{"compound": "Zn3SSeTe", "space_group": "Imm2", "system": "(100) surface, 4.0 Å film", "method": "HSE06@PBE", "calculated E_gap [eV]": 2.82}
{"compound": "YClBr2", "space_group": "C2/m", "system": "2D form, 1-layer", "method": "optPBE-vdW", "calculated E_gap [eV]": 4.18}
{"compound": "Ni6ZnCdO14", "space_group": "R3", "method": "DD-RSH-CAM", "calculated E_gap [eV]": 3.08}
{"compound": "CsRb3Li2Sb2", "space_group": "Pm", "method": "DFT (r2SCAN)", "calculated E_gap [eV]": 1.21}
{"compound": "LaNiCuGa", "space_group": "R3m", "method": "hybrid DFT (HSE06)", "calculated E_gap [eV]": 0.00}
{"compound": "InSnBr3", "space_group": "R3c", "system": "(11-20) surface, 4.0 Å film", "method": "hybrid DFT (HSE06)", "calculated E_gap [eV]": 3.65}
{"compound": "InGaSb2", "space_group": "I-42d", "system": "(110) surface, 11.2 Å film", "method": "WC", "calculated E_gap [eV]": 0.56, "experiment": "bulk Ga0.5In0.5Sb (alloy, F-43m): band gap = 0.34 eV"}
{"compound": "Pt8In", "space_group": "I4/mmm", "system": "(100) surface, 8.4 Å film", "method": "r2SCAN+SOC", "calculated E_gap [eV]": 0.00}
{"compound": "ReB2-type WB2", "space_group": "P63/mmc", "system": "(10-10) surface, 5.0 Å film", "method": "DFT-PBEsol", "calculated E_gap [eV]": 0.00}
{"compound": "MgIn2Po4", "space_group": "I-42m", "system": "(101) face, 17.1 Å thin film", "method": "hybrid DFT (HSE06)", "calculated E_gap [eV]": 0.92}
{"compound": "CoPt3", "space_group": "R-3m", "system": "(11-20) face, 4.1 Å thin film", "method": "DFT-PBEsol", "calculated E_gap [eV]": 0.00}
{"compound": "K2TaNbO6", "space_group": "I4mm", "method": "MN15", "calculated E_gap [eV]": 4.92, "experiment": "KTa0.5Nb0.5O3 (alloy): band gap = 3.6 eV"}
{"compound": "In2AsBi", "space_group": "I-42d", "system": "(110) face, 9.2 Å thin film", "method": "hybrid DFT (HSE06)", "calculated E_gap [eV]": 0.99}
{"compound": "La2PdNiCu", "space_group": "P21/m", "system": "(010) face, 4.1 Å thin film", "method": "hybrid DFT (HSE06)", "calculated E_gap [eV]": 0.00}
{"compound": "BaIn2Ga2", "space_group": "I4/mmm", "system": "(100) face, 9.5 Å thin film", "method": "r2SCAN+D3(BJ)", "calculated E_gap [eV]": 0.00}
{"compound": "Hf4TiZn5", "space_group": "P4/mmm", "system": "(101) face, 9.5 Å thin film", "method": "HISS", "calculated E_gap [eV]": 0.00}
{"compound": "Mg4PdBi", "system": "thin (001)-oriented layer, ~10 Å thick, indexed on the ordered crystal's axes, outermost Mg replaced by Cd", "method": "hybrid DFT (HSE06)", "calculated E_gap [eV]": 0.00}
{"compound": "MgIn2S2Te2", "space_group": "C2", "method": "DFT (r2SCAN)", "calculated E_gap [eV]": 1.59}
{"compound": "Zr3C2O", "space_group": "C2/m", "system": "(010) face, 14.7 Å thin film", "method": "hybrid DFT (HSE06)", "calculated E_gap [eV]": 0.00}
{"compound": "ScAsO3", "space_group": "R3m", "method": "hybrid DFT (HSE06)", "calculated E_gap [eV]": 5.69}
{"compound": "CrAl2", "system": "(001) film, about 12 Å thick, with In for the outermost Al", "method": "HSEsol", "calculated E_gap [eV]": 0.00}
{"compound": "tungsten diphosphide", "space_group": "C2/m", "system": "(010) face, 9.4 Å thin film", "method": "hybrid DFT (HSE06)", "calculated E_gap [eV]": 0.00, "experiment": "bulk WP2 (Cmc21): band gap = 0 eV (a metal, no gap)"}
{"compound": "rhombohedral KO3I", "system": "(11-20) face, 6.2 Å thin film", "method": "HSE06@PBE", "calculated E_gap [eV]": 4.78, "experiment": "bulk KO3I (P1): optical gap = 4.02 eV (single crystal, 298 K, optical absorption edge)"}
{"compound": "Ti3Mo2Zn", "space_group": "P4/mmm", "system": "(101) face, 6.0 Å thin film", "method": "hybrid DFT (HSE06)", "calculated E_gap [eV]": 0.00}
{"compound": "MoRuAl", "space_group": "I4mm", "method": "BEEF-vdW", "calculated E_gap [eV]": 0.00}
{"compound": "Hg2Mg4SSe5", "space_group": "Cm", "method": "hybrid DFT (HSE06)", "calculated E_gap [eV]": 2.02}
{"compound": "Fe3Ni", "space_group": "R-3m", "method": "PBEsol+SOC", "calculated E_gap [eV]": 0.00}
{"compound": "TaW5", "space_group": "C2/m", "method": "HSE12s", "calculated E_gap [eV]": 0.00}
{"compound": "Ag3Cu4", "space_group": "I4/mmm", "system": "(100) surface, 5.7 Å film", "method": "HSE12s", "calculated E_gap [eV]": 0.00}
{"compound": "Y2ScAlN4", "space_group": "C2/m", "method": "HSEsol", "calculated E_gap [eV]": 1.21}
{"compound": "CdHg2SeTe2", "space_group": "Imm2", "system": "(100) face, 4.5 Å thin film", "method": "DFT-PBEsol", "calculated E_gap [eV]": 1.11}
{"compound": "Ga2SnI6", "space_group": "R3", "system": "sheet, 4 layers", "method": "rVV10", "calculated E_gap [eV]": 1.68}